First-principles data

Formula, Space group, Case, experiment, Functional, Remark, Highest optical phonon frequency at Γ [cm⁻¹]
Hg2CdTe3, C222, -, -, MACE-MPA-0 (machine-learned potential), without LO-TO splitting, 134
Ge3Si, P-6m2, "under uniaxial strain of +3% in the [0001] direction, other dimensions fixed", -, GGA-PBEsol, without LO-TO splitting, 382
antifluorite magnesium stannide, -, -, "highest zone-centre phonon 221 cm⁻¹ (antifluorite, ceramic, 300 K, Raman spectroscopy)", TPSS, without LO-TO splitting, 216
FeAlO3, R32, at 6 GPa, -, GGA-PBEsol, without LO-TO splitting, 696
fluorite-type cobalt disilicide, Fm-3m, at 12 GPa, -, PW91, without LO-TO splitting, 367
AlCu, P4/mmm, -, -, PET-MAD-S 1.6 (machine-learned potential), doubtful: it relaxed to a cell whose proportions differ from the given one's by over 8%; without LO-TO splitting, 258
Ti2Ta3C5, C2/m, -, -, PET-OMat-S (machine-learned potential), without LO-TO splitting, 662
CrInO3, R3c, -, -, PET-OMat-S (machine-learned potential), without LO-TO splitting, 612